1. Zr2Au in C2/m: DFT-HSE06 volume per atom 21.1 A^3/atom; vs experimental value: Zr2Au (I4/mmm): volume = 20.52 Å³/atom (diffraction)
2. BaAs2N in C2/m: DFT-PBEsol density of states within about 0.2 eV of the Fermi energy 0.115 states/eV per atom, isotropic shear modulus μ (Hill approximation) 20.30 GPa, isotropic Young's modulus in the Voigt–Reuss–Hill (VRH) scheme 53.36 GPa, Poisson's ratio νH in the Hill approximation 0.314, polycrystalline longitudinal sound velocity 3.663 km s⁻¹, speed of sound (shear waves, polycrystal) 1.905 km s⁻¹
3. delafossite GaCuO2: DFT-HSE06 lowest optical phonon frequency at Γ (imaginary shown as negative) 129.7 1/cm
4. TaGdO4 in P2/c, +4.5% shear deformation between [010] and [100]: PBEsol+SOC magnetization M 1.16 μ_B/atom; vs experimental value: unstrained TaGdO4 (C2/c): saturation moment per atom = 1.147 μB (powder, saturating magnetisation at 2 K and 9 T)
5. GeC in R-3m, (0001) plane strained biaxially by -0.5%: GFN1-xTB (tight binding) total energy per atom referenced to zero strain 0.690 meV/atom, mean biaxial stress (tension positive) -1.734 GPa
6. AlB2-type ScB2: GW (G₀W₀@PBE) density of states within about 0.2 eV of the Fermi energy 0.257 states/eV per atom, Fermi-surface average of vF 6.631 10⁵ m/s
7. wurtzite GaP in P63mc, at 1.5 GPa: DFT-HSE06 theoretical band-gap energy 2.22 eV; vs experimental value: GaP (wurtzite, P63mc): band gap = 2.13 eV (nanostructure, 4 K)
8. Ca2Co3Au in R-3m, -1% biaxial strain in the (10-10) plane: DFT-r2SCAN magnetization M 0.65 μ_B/atom